Computed values

PBE+D3(BJ) gives CaF3Hg in R3c, rhombohedral a density of states within about 0.2 eV of the Fermi level of 0.424 states/eV per atom.
optB86b-vdW predicts that a sheet of MnPS3 (remark: not the ground state) has a magnetic moment of 0.92 μB per atom.
DFT (PBE) predicts that GeN2OSi in P21, monoclinic (+2.25% equibiaxial strain in (100), other strain components zero) has an electron effective mass of 0.40 electron masses.
DFT (PBEsol) gives tetragonal NaNbO3 in P4/mbm, tetragonal a volume of 11.9 Å³ per atom. When NaNbO3 (Pbcm) is measured, the volume is 11.88 Å³/atom (diffraction).
PET-MAD-S 1.6 (machine-learned potential) predicts that Ti2HfCN2 in I4mm (+1.2% biaxial strain in the (001) plane) has an energy relative to the unstrained cell of 5.639 meV/atom and a mean in-plane stress, positive in tension of 6.899 GPa.
DFT (PBEsol) gives TaC in P3m1 a density of states within about 0.2 eV of the Fermi level of 0.729 states/eV per atom.
DFT (PBEsol) gives MoNiSi4 in R-3m, rhombohedral (remark: doubtful) a density of states within about 0.2 eV of the Fermi level of 0.254 states/eV per atom.
MACE-MPA-0 (machine-learned potential) predicts that AlO4ScZn in R3m, rhombohedral (biaxial ε∥ = -3%, (0001) plane) has a volume of 10.8 Å³ per atom.